First-principles data

Compound, Space group, System, Theory, Cell volume per atom [Å³ per atom], experiment
BeZnTe₂, No. 115, -, HSE06+D3, 24.3, -
In₂Ge₂O₇, No. 4, spin-restricted, r²SCAN, 12.8, In2Ge2O7 (C2/m): volume = 12.54 Å³/atom (diffraction)
Au₄Pd₂Sr, No. 139, -, r²SCAN, 19.2, -
AgVS2, P63/mmc, -, r²SCAN, 17.5, -
Pb2O(SO4), C2/m, -, r²SCAN, 15.7, volume = 15.39 Å³/atom (diffraction)
InCd₄Ca, No. 191, -, r²SCAN, 24.2, -
Pt3Ga7, Im-3m, -, r²SCAN, 17.0, -
GaBeCuSe₃, No. 122, -, r²SCAN, 20.2, -
CuPS₃, No. 136, -, r²SCAN, 21.1, -
V8Rh, I4/mmm, -, r²SCAN, 13.2, -
Ti₃O₂, No. 167, -, r²SCAN, 11.1, -
TiRb₂TeO₆, No. 225, -, r²SCAN, 12.5, -
monazite TbPO₄, -, -, r²SCAN, 11.4, TbPO4 (I41/amd): volume = 12.19 Å³/atom (diffraction)
3C-SiC, F-43m, -, r²SCAN, 10.3, volume = 10.35 Å³/atom (diffraction)
β-GaAgO₂, -, -, r2SCAN+rVV10, 13.4, "volume = 13.59 Å³/atom (293 K, diffraction)"
Ga₅Ta₆, No. 194, -, r²SCAN, 16.9, -